First-principles data

| compound | space group | system | observed | functional | remark | result |
|---|---|---|---|---|---|---|
| HfZnF6 | R-3 | - | - | r2SCAN+D3(BJ) | - | static dielectric constant 7.3 |
| CuGa3As2Se2 | P-4m2 | at 1.5 GPa | - | HSE06 | - | lowest optical phonon at the zone centre (negative if imaginary) 57.61 cm⁻¹ |
| rock-salt zirconium carbide | - | -1% strain applied along the [111] axis | - | HSE06 | - | density of states within about 0.2 eV of the Fermi level 0.105 states/eV per atom; energy relative to the unstrained cell 1.728 meV/atom; uniaxial stress, positive in tension -4.266 GPa |
| Zr2CO | R-3m | - | - | LDA | - | formation energy -2.05 eV per atom |
| TaHf3C | Pm-3m | - | - | r²SCAN | - | theoretical band gap 0.00 eV |
| ScGaN2 | R-3m | +2% uniaxial strain along [0001] | - | r²SCAN | doubtful: the pseudopotential, basis or grid may have caused an error | lowest optical phonon at the zone centre (negative if imaginary) 110.5 cm⁻¹ |
| InRuZr2 | P4/mmm | P = 8 GPa | - | r²SCAN | without LO-TO splitting | highest zone-center phonon 223 cm⁻¹ |
| AuBiOTe | P4/nmm | - | - | HISS+SOC | - | theoretical smallest direct gap 0.440 eV |
| CuLaBaS2Te | Cmcm | - | - | PBEsol+D3 | - | hole mass (harmonic mean over directions) 0.525 m_e |
| SnCdLi2Br6 | R3 | (10-10) biaxial strain, ε∥ = +1.5%, ε⊥ = 0 | - | M06-SX | - | theoretical smallest direct gap 3.855 eV |
| tetragonal yttrium niobate | - | -1.5% strain applied along the [001] axis | unstrained YNbO4 (monoclinic fergusonite, C2/c): band gap 4.56 eV (powder, 300 K, diffuse reflectance) | HSE06 | - | theoretical band gap 5.43 eV |
| InZr4B2Se | P-6m2 | - | - | r²SCAN | - | phonon-limited resistivity at 300 K 46.7 μΩ cm |
| MoTa4Ti | C2/m | +0.75% strain applied along the [100] axis | - | PET-OMat-S (machine-learned potential) | - | energy relative to the unstrained cell 0.434 meV/atom; uniaxial stress, positive in tension 1.051 GPa |
| Al2Se2Te | I41md | - | - | vdW-DF-cx | doubtful | electron effective mass 0.41 electron masses |
| ZrSnI6 | R-3 | - | - | HSEsol | - | theoretical smallest direct gap 1.844 eV |
| Sc9Hf2Zr | Immm | -2.25% uniaxial strain along [010] | - | optB86b-vdW | - | density of states within about 0.4 eV of the Fermi level 1.587 states/eV per atom |